Computed values

SCAN predicts that trigonal GaBNP (P3m1, no. 156) (at p = 6 GPa) has a density of states within about 0.2 eV of the Fermi energy of 0.150 states/eV per atom.

revTPSS predicts that NbNiSi (F-43m) (at 4.5 GPa) has a volume per atom of 14.4 Å^3/atom.

r2SCAN predicts that hexagonal Ca3FeN3 (P63/m, no. 176) (ε_biax = -0.5% in the (0001) plane) has a density of states within about 0.4 eV of the Fermi energy of 0.221 states/eV per atom and a highest spin magnetic moment among all atomic sites of 2.061 μ_B.

PET-OMAD-S (machine-learned potential) predicts that rhombohedral Y2Sc2GaN5 (R3m, no. 160) has an isotropic shear modulus μ (Hill approximation) of 93.49 GPa, a VRH-averaged elastic modulus E of 240.1 GPa, an elastic stiffness coefficient c11 of 339.1 GPa, an elastic stiffness coefficient c12 of 129.5 GPa, an elastic stiffness coefficient c13 of 90.09 GPa and an elastic stiffness coefficient c33 of 369.1 GPa.

PBEsol gives tetragonal AgInS2 (remark: doubtful: the gap is so narrow that the bands may be inverted) an electron band mass of 0.06 m_0.

r2SCAN+D4 predicts that orthorhombic InCu3O2 (Cmme, no. 67) has a ΔE_f of -0.48 eV per atom.

LDA gives rhombohedral ordered Sc0.5In0.5N (R-3m, no. 166) a ΔE_f of -1.18 eV per atom.

PBE predicts that OsFeSb3As (Pm) (+1.5% uniaxial strain along [010]) has a density of states within about 0.2 eV of the Fermi energy of 0.362 states/eV per atom and a uniaxial stress σ (positive in tension) of 2.218 GPa.

PBE predicts that In2AsP (P-4m2) (-1% uniaxial strain along [001]) has a volume per atom of 27.9 Å^3/atom.

PBEsol gives hexagonal YScO3 (P63/mmc, no. 194) a volume per atom of 13.3 Å^3/atom.

AM05 predicts that orthorhombic TaCSi (Fdd2, no. 43) (at p = 1.5 GPa) has a density of states within about 0.2 eV of the Fermi energy of 0.433 states/eV per atom.

MACE-MPA-0 (machine-learned potential) predicts that La2MgPb (P63/mmc) has an elastic stiffness coefficient c44 of 13.90 GPa, a ν (Hill average) of 0.355, a longitudinal wave velocity of the polycrystalline aggregate of 2.846 km/s, a polycrystalline transverse sound velocity of 1.350 km/s and a Debye temperature from elastic constants of 142.8 K.

WC predicts that Al2InGaO6 (R3) has an electron band mass of 0.29 m_0.

PBE+D3(BJ) gives TiMo2WS8 (P3m1) a ΔE_f of -1.06 eV per atom.

PBEsol gives rhombohedral CoAg (R-3m, no. 166) (antiferromagnetic order between adjacent (10-11) planes) a volume per atom of 13.7 Å^3/atom.

MS2 predicts that tetragonal Nd2HgSnO6 (P4/mmm, no. 123) has a density of states within about 0.2 eV of the Fermi energy of 0.524 states/eV per atom, a spin polarisation near the Fermi level of 91.75 % and a highest spin magnetic moment among all atomic sites of 2.942 μ_B.

PBEsol gives Cs2AgInCl6 double perovskite (ε_biax = +4.5% in the (001) plane) an energy difference ΔE with respect to the unstrained lattice of 12.39 meV/atom and a mean in-plane stress (negative in compression) of 1.305 GPa.

rigid-ion Morse (force field) predicts that monoclinic MgZn2O3 (Cm, no. 8) (ε_biax = -1% in the (010) plane) has a volume per atom of 11.7 Å^3/atom.

PBEsol predicts that cubic Cd3SnTe4 (Pm-3m, no. 221) has a volume per atom of 27.9 Å^3/atom.

PBEsol predicts that α-PbO2-type MgH2 (initial space group Pca2_1) has a calculated bandgap of 3.40 eV.

PBEsol predicts that rhombohedral InGa2Al2Sb5 (R3m, no. 160) (applied [11-20]–[1-100] shear of +5.4%) has a calculated bandgap of 0.00 eV.

HSE03 gives monoclinic Cr2F5 (C2/c, no. 15) (antiferromagnetic order between adjacent (110) planes) a magnetization M of 0.00 μ_B/atom.

PBE gives monoclinic MgZn5O6 (Cm, no. 8) (ε_biax = -2.4% in the (001) plane) a hole effective mass (harmonic mean over directions) of 0.578 m_0, an energy difference ΔE with respect to the unstrained lattice of 9.812 meV/atom and a mean in-plane stress (negative in compression) of -5.241 GPa.

WC predicts that chalcopyrite-type ZnGeP2 has a hole effective mass (harmonic mean over directions) of 0.197 m_0. Experimentally, ZnGeP2 (I-42d) has a hole mass of 0.5 m_e (260 to 430 K, transport).

AM05 gives tetragonal VNbO4 (P-421m, no. 113) (ferromagnetic) a magnetization M of 0.33 μ_B/atom.

PET-OMat-S (machine-learned potential) predicts that cubic double perovskite Ba2CaOsO6 (ε_biax = +1.5% in the (111) plane) has a volume per atom of 15.4 Å^3/atom. Experimentally, unstrained Ba2CaOsO6 (Fm-3m) has a volume of 14.60 Å³/atom (diffraction).

PET-MAD-S 1.6 (machine-learned potential) predicts that Sn2GeSi (Pmm2) has a volume per atom of 28.0 Å^3/atom.

revTPSS gives Si3GeN4SeO (P1) (-1.5% biaxial strain in the (100) plane) an electron band mass of 0.68 m_0.

HSE06 predicts that FeIn2S4 (Fd-3m) has a magnetization M of 0.57 μ_B/atom.

PBE predicts that orthorhombic SmMoFe11 (Imm2, no. 44) has a volume per atom of 13.1 Å^3/atom.

PBEsol gives shandite-type Ni3Sn2S2 (R-3m, no. 166) (ε_biax = -1% in the (10-10) plane) a density of states within about 0.2 eV of the Fermi energy of 0.490 states/eV per atom, an energy difference ΔE with respect to the unstrained lattice of 1.691 meV/atom and a mean in-plane stress (negative in compression) of -1.708 GPa.

LAK predicts that rhombohedral MnB2VO6 (R-3, no. 148) (applied [11-20]–[1-100] shear of +3.38%) has a magnetization M of 0.60 μ_B/atom.